DFT results

| Crystal | Space group | Case | Theory | Remark | Calculated Eg [eV] | measured |
|---|---|---|---|---|---|---|
| hcp elemental silver | #194 | +0.75% biaxial strain in the (11-20) plane | SCC-DFTB (tight binding) | - | 0.00 | unstrained Ag (Fm-3m): band gap 0 eV (a metal, no gap) |
| GeSi2N4 | Pm | -1.2% biaxial strain in the (100) plane | PBE0@PBE | - | 5.92 | - |
| ordered MgS0.5Se0.5 | #160 | - | GLLB-SC | - | 5.21 | - |
| diamond cubic Si | Fd-3m | at 1.5 GPa | GW (G0W0 from PBE) | - | 1.01 | Si (diamond cubic, Fd-3m) at ambient pressure: band gap 1.12 eV (300 K, absorptance spectroscopy with Tauc analysis) |
| HInO2 | Pa-3 | started as P213 | HSE06@PBE | - | 3.49 | HInO2 (phase not stated): band gap 3.7 eV |
| magnesium aluminum oxide spinel | - | - | PBE | - | 5.37 | - |
| HfZr3Se8 | P-3m1 | +1.6% biaxial strain in the (0001) plane, other dimensions held | HSE06+D3(BJ)-ATM | doubtful: the step to a band edge, which was taken from another method's bands, may not hold here | 0.79 | - |
| InGa3Al2N6 | #156 | - | HSE06@PBE | - | 2.20 | - |
| ordered Si2.5Ge0.5C2 | #82 | +0.5% biaxial strain in the (001) plane | rev-vdW-DF2 | - | 0.94 | - |
| Li2BaTa2O7 | #139 | +1.5% uniaxial strain along [110] | SCAN | - | 2.60 | - |
| ordered Sr0.5Ba0.5HfO3 | #123 | -0.5% uniaxial strain along [110] | LDA | - | 3.56 | - |
| ordered Sc0.5In0.5N | #123 | +3.38% shear strain between [100] and [001] | WC | - | 0.46 | - |
| BiSbS3 | R3m | - | GW (G0W0 from PBE) | - | 0.88 | - |
| GaAsP2Se6 | #4 | - | LDA | - | 0.54 | - |
| beta-tin(IV) nitride | #176 | - | HSE06@PBE | - | 1.31 | Sn3N4 (γ, spinel, Fd-3m): band gap 1.55 eV |
| ordered Mg0.75Zn0.25O | #221 | - | HSE06@PBE | - | 4.01 | - |
| CaLaAuSi3 | Amm2 | -0.75% biaxial strain in the (001) plane | PBE | - | 0.00 | - |
| CuAu-ordered Al0.5Ga0.5As | #115 | +0.5% uniaxial strain along [100] | GW (G0W0 from PBE) | - | 1.84 | - |
| ordered TiGa0.5Al0.5 | #65 | +1.5% biaxial strain in the (100) plane, other dimensions held | PBEsol | - | 0.00 | - |
| TlIn2P3 | P3m1 | - | r2SCAN | - | 0.31 | - |
| PAsO4 | #62 | -2% biaxial strain in the (100) plane | HSE06@PBE | - | 6.53 | - |
| ZrMoSi4 | P2 | - | optB88-vdW | - | 0.00 | - |
| ordered Al0.75In0.25Sb | #215 | - | GW (G0W0 from PBE) | - | 1.24 | - |
| LaAuAl3 | #107 | on the lattice of LaCuAl3 | PBEsol | - | 0.00 | unstrained LaAuAl3 (I4mm): band gap 0 eV (a metal, no gap) |